DFT results

Bi3InSe6 (Cm, monoclinic), silicon on the bismuth site (site 1 of 3), 1 in 9 / rVV10 / substitution energy E_sub 1.02 eV
In3PSb2 (010) (Cm, monoclinic), 20.1 Å film / HSE06 / computed direct gap E_g,dir 0.810 eV
2H-NbSe2 (P63/mmc) / HSE06+D3(BJ) (remark: doubtful: the average over energy may be far from the value at the Fermi level itself, and can even change the other way) / DOS within ~0.4 eV of E_F 0.632 states/eV per atom
MgTiZn2 (Fm-3m, cubic) / mBEEF (remark: doubtful: it includes the strain energy of another functional's geometry) / heat of formation -0.14 eV atom⁻¹
lanthanum platinum borocarbide (I4/mmm, tetragonal), nitrogen on the carbon site, 1 in 5 / r2SCAN+SOC (remark: doubtful: it includes the strain energy of another functional's geometry) / substitution energy E_sub -1.79 eV
La2AuGe (P4/mmm), (110) surface, 10.3 Å film / r2SCAN / surface energy γ 0.72 J m-2
Sr3Sc2Cu2O5Se2 (I4/mmm, tetragonal) / PBE0 / computed largest energy gap near the Fermi level 3.453 eV / computed HOMO-LUMO energy gap ΔE_HL 3.453 eV [experimental value: band gap = 2.9 eV]
PtCu2Al2 (P3m1), (11-20) surface, 8.1 Å film / MACE-MPA-0 (machine-learned potential) / surface energy γ 1.19 J m-2
Rh4PtAl5 (P4/mmm, tetragonal), neutral aluminum monovacancy (site 2 of 3), 40-atom cell / optPBE-vdW / DOS within ~0.4 eV of E_F 0.311 states/eV per atom
Y2VAsO8 (I-4m2, tetragonal) / vdW-DF-cx / hole eff. mass (directional harmonic avg.) 3.876 m_e
Pd16AgAu (C2/m, monoclinic) / PET-MAD-S 1.6 (machine-learned potential) / v_t (polycrystal) 1.780 km/s / θ_D from elastic constants 241.6 K
CsScTl2Cl6 (R3, rhombohedral), neutral chlorine monovacancy (site 2 of 2), 30-atom cell / HSE06 (remark: doubtful: the run may have ended in a false, metastable or unconverged electronic or spin state) / computed largest energy gap near the Fermi level 4.519 eV / computed HOMO-LUMO energy gap ΔE_HL 0.000 eV / maximum atom-resolved spin moment 0.282 μB
hafnium trisulphide (P2_1/m, monoclinic), indium on the sulfur site (site 3 of 3), 1 in 24 / r2SCAN+D3(BJ) / computed largest energy gap near the Fermi level 0.229 eV / computed HOMO-LUMO energy gap ΔE_HL 0.000 eV [experimental value: undoped HfS3 (ZrSe3 type, P21/m): optical gap = 1.95 eV (diffuse reflectance spectroscopy)]
Mg2CdHgSe4 (010) (Cm, monoclinic), 4.3 Å film / HISS+SOC / VBM depth below vacuum 6.81 eV
Co2MgSi (Immm) / r2SCAN / incompressibility 187 GPa
Ca2FeMoO6 (P21/c), (010) surface, 5.5 Å film / PBEsol / VBM depth below vacuum 3.23 eV
Hf4ZrSe10 (C2/m) / rVV10 (remark: doubtful) / average electron effective mass 0.47 m_e
aluminum orthoniobate (001) (P2/c, monoclinic), 7.3 Å film / HSE03 / computed direct gap E_g,dir 4.008 eV
titanium(IV) selenide (C2/m, monoclinic), niobium on the titanium site, 1 in 12 / rVV10 / DOS within ~0.4 eV of E_F 0.422 states/eV per atom
CaMgCu (P21/c) / PET-MAD-S 1.6 (machine-learned potential) / incompressibility 40 GPa
Hg2ZnTe3 (010) (Cc, monoclinic), 6.8 Å film / HSE06 / computed bandgap 1.69 eV
Ca2Pd3 (100) (P4/mbm, tetragonal), 7.0 Å film / HSE06 (remark: doubtful: it includes the strain energy of another functional's geometry) / surface energy γ 0.92 J m-2
MgAgAs-type TiPtGe, chromium on the germanium site, 1 in 8 / r2SCAN / substitution energy E_sub 3.08 eV
Ba3Zn4Ga2 (C2/m), Ge substituting for Ga, 25% Ge / r2SCAN / relative change in volume per atom -0.657 %